crystal; symmetry; case; functional; remark; result; observed
monoclinic Sr2CaWO6; C2/m; -; DFT (r2SCAN); -; volume 14 Å³/atom; Sr2CaWO6 (P21/c): volume = 13.84 Å³/atom (293 K, diffraction)
LaGaN2; P21/c; -; DFT (PBE); -; "density 6.31 g/cm³; energy above competing phases 62 meV/atom; cohesive energy 5.17 eV/atom"; -
Ni4CoO8; C2/m; -; r2SCAN+U; the magnetic order is undecided; magnetic moment 0.1 μB/atom; -
tetragonal Ba2MgCd3Bi4; P4/nmm; -; r2SCAN+rVV10; -; magnetic moment 0.0 μB/atom; -
tetragonal Cs2MnFeO4; I-4; -; r2SCAN+U; -; "largest atomic moment 3.70 μB; magnetisation 0.08 T; lead of parallel spins over the best other order -137 meV per magnetic atom"; -
orthorhombic NbVCo2Si2; Pmn2_1; -; DFT (PBEsol); -; calculated band gap 0.0 eV; -
trigonal AgScTe2; P-3m1; -; r2SCAN+rVV10; -; "density 6.51 g/cm³; energy above competing phases 4 meV/atom; cohesive energy 4.03 eV/atom"; -
monoclinic Cs4Cu4Se5; C2/m; -; DFT (r2SCAN); -; magnetic moment 0.0 μB/atom; -
monoclinic KLiNd2Mo4O16; C2/c; -; r2SCAN+rVV10; -; formation energy -2.6 eV/atom; -
hexagonal NaLaSb2; P-62m; -; hybrid DFT (HSE06); -; calculated band gap 0.3 eV; -
tetragonal LiRe2O6; P4_2/mnm; -; a test of r2SCAN's magnetic order (no splitting calculated); -; mean altermagnetic splitting in HSE06 0.000 eV; -
rhombohedral BaZrN2; R-3m; -; r2SCAN+rVV10; -; "density 6.75 g/cm³; energy above competing phases 165 meV/atom; cohesive energy 5.88 eV/atom"; -
cubic Sc6Fe14Co8Al; Fm-3m; -; DFT (r2SCAN); -; formation energy -0.2 eV/atom; -
triclinic Na4PbO4; P-1; -; DD-r2SCANH with spin-orbit coupling; -; calculated band gap 4.3 eV; -
orthorhombic Sr(OH)2; Pnma; -; r2SCAN+rVV10; -; "density 3.55 g/cm³; energy above competing phases -55 meV/atom; cohesive energy 4.48 eV/atom"; -
orthorhombic ordered W0.5Mo0.5O3; Pmc2_1; compare: mixture; DFT (PBEsol); -; "volume in PBEsol 13.74 Å³ per atom; formation energy in PBEsol -2.026 eV per atom"; -
monoclinic RbCo3H6; C2/m; -; DFT (r2SCAN); the magnetic order is undecided; magnetic moment 0.4 μB/atom; -
tetragonal TiFe5Al2; I4_1/amd; -; DFT (r2SCAN); -; volume 13 Å³/atom; -
tetragonal NaLaVO4; I4mm; -; r2SCAN+U; -; volume 13 Å³/atom; -
rhombohedral BiCuO3; R3c; -; DFT (r2SCAN); -; volume 12 Å³/atom; -
tetragonal KTcF6; P4_2/mcm; -; r2SCAN+rVV10; -; formation energy -2.6 eV/atom; -
tetragonal Re2BeSi3; P4mm; -; DFT (r2SCAN); -; magnetic moment 0.0 μB/atom; -
orthorhombic HfMn6Ga6; Amm2; -; DFT (r2SCAN); -; formation energy -0.2 eV/atom; -
orthorhombic SrIn2Se4; Cccm; -; hybrid DFT (HSE06); -; calculated band gap 2.6 eV; -
cubic Fe7Pt; Im-3m; transition: Curie; r2SCAN linear response; -; "Curie-Weiss temperature by linear response 2263 K; magnon bandwidth by linear response 807 meV"; -
rhombohedral LaPd2In; R-3m; treated as non-magnetic; DFT (r2SCAN); -; "shear modulus 30 GPa; Young's modulus 80 GPa"; -
LiPt2Al4; P4/mmm; -; DFT (PBE); -; formation energy -0.9 eV/atom; -
rhombohedral CsIrS2; R3m; -; DFT (r2SCAN); -; magnetic moment 0.0 μB/atom; -
tetragonal Li2RhF7; P4_2/m; -; DFT (PBE); -; magnetic moment 0.0 μB/atom; -
KCr2O4; P2/m; -; DFT (r2SCAN); -; "density 3.74 g/cm³; energy above competing phases 57 meV/atom; cohesive energy 4.97 eV/atom; states at Fermi level 0.55 per eV per atom"; -
KMnCrBr6; Pc; -; r2SCAN+U; -; formation energy -1.2 eV/atom; -
bcc Pb; -; -; DFT (r2SCAN); -; volume 31 Å³/atom; Pb (Fm-3m): volume = 30.32 Å³/atom (diffraction)